1. marshite (copper(I) iodide): OFR2 longitudinal speed of sound 3.39 km/s, transverse speed of sound 1.63 km/s, Debye temperature 181 K [expt.: longitudinal speed of sound 2.797 km/s (zincblende, single crystal, 300 K, Hill average of single-crystal constants, ultrasonic pulse), Debye temperature 165 K (from elastic constants, from the elastic constants measured by Hanson et al.)]